Fe2PtPdNi4 [Pmmm], -1% biaxial strain in the (001) plane / EAM (force field) / average volume per atom 11.8 Å^3/atom
HfTi2V3N6 [C2/m, monoclinic] / GFN1-xTB (tight binding) (remark: doubtful: it relaxed to a cell whose proportions differ from the given one's by over 8%) / average volume per atom 8.5 Å^3/atom
Ga2PAs [F-43m, cubic] / SevenNet-0 (machine-learned potential) / average volume per atom 22.2 Å^3/atom
Ti2CN [R-3m, rhombohedral], under uniaxial strain of -1.6% in the [0001] direction / PET-MAD-S 1.6 (machine-learned potential) / average volume per atom 9.8 Å^3/atom
Ge2SiN4 [P21/m], +1% uniaxial strain along [100] / PBEsol / average volume per atom 11.9 Å^3/atom
3R-MoS2 [R3m, rhombohedral], at a pressure of 1 GPa / PBE+D3(BJ) / average volume per atom 16.8 Å^3/atom; vs measured: MoS2 (R3m) at ambient pressure: volume 17.61 Å³/atom (diffraction)
KTaO3 [Cmcm, orthorhombic] / PBE / average volume per atom 20.6 Å^3/atom; vs measured: KTaO3 (Pm-3m): volume 12.69 Å³/atom (298 K, diffraction)
Mn4AsP3 [P-6m2, hexagonal] / MACE-MPA-0 (machine-learned potential) (remark: doubtful: it relaxed to a cell whose proportions differ from the given one's by over 8%) / average volume per atom 12.6 Å^3/atom
LaYSc2O6 [R32, rhombohedral], at a pressure of 2 GPa / PBE / average volume per atom 12.9 Å^3/atom
Nd3Ni6Ga2 [Im-3m, cubic] / PBE / average volume per atom 16.8 Å^3/atom
Hf2N2S [P-3m1, trigonal] / r2SCAN / average volume per atom 14.1 Å^3/atom
Y2O3 [P2_1/m, monoclinic], biaxial ε_∥ = +1.5%, (010) plane / LDA / average volume per atom 13.3 Å^3/atom; vs measured: unstrained Y2O3 (Ia-3): volume 14.87 Å³/atom (diffraction)
Ni5Pd3 [I4/mmm], +1% biaxial strain in the (001) plane / PBE / average volume per atom 12.8 Å^3/atom
SiSn [P6_3mc, hexagonal] / PET-OMAD-S (machine-learned potential) / average volume per atom 26.9 Å^3/atom
cubic V3Si, biaxial ε_∥ = +1.5%, (001) plane / SevenNet-0 (machine-learned potential) / average volume per atom 13.2 Å^3/atom; vs measured: unstrained V3Si (Pm-3n): volume 13.24 Å³/atom (diffraction)
TiBiFe2O6 [R3, rhombohedral] / MACE-MPA-0 (machine-learned potential) / average volume per atom 12.2 Å^3/atom
Sn4Ge3Si5 [Cm, monoclinic], at a pressure of 2 GPa / PET-MAD-S 1.6 (machine-learned potential) / average volume per atom 26.0 Å^3/atom
GeSi3 [P3m1, trigonal] / PET-OMAD-S (machine-learned potential) / average volume per atom 20.6 Å^3/atom
NiPtGeSi [Pmn2_1, orthorhombic] / PBEsol / average volume per atom 14.1 Å^3/atom
W4Mo3 [C2/m, monoclinic], under uniaxial strain of +0.75% in the [001] direction / PET-OMat-S (machine-learned potential) / average volume per atom 16.1 Å^3/atom
TaNb3As2P2 [Cm, monoclinic], biaxial ε_∥ = -1%, (001) plane / MACE-MPA-0 (machine-learned potential) / average volume per atom 16.3 Å^3/atom
Pt2Ni2GeSi3 [Pm], +2% biaxial strain in the (100) plane / MACE-MPA-0 (machine-learned potential) / average volume per atom 14.4 Å^3/atom
Sc2InN3 [P-3m1, trigonal], biaxial ε_∥ = +2%, (0001) plane / r²SCAN+D3(BJ) / average volume per atom 12.0 Å^3/atom
PbSnP2 [R3m, rhombohedral] / PET-MAD-S 1.6+D3(BJ) (machine-learned potential) / average volume per atom 31.1 Å^3/atom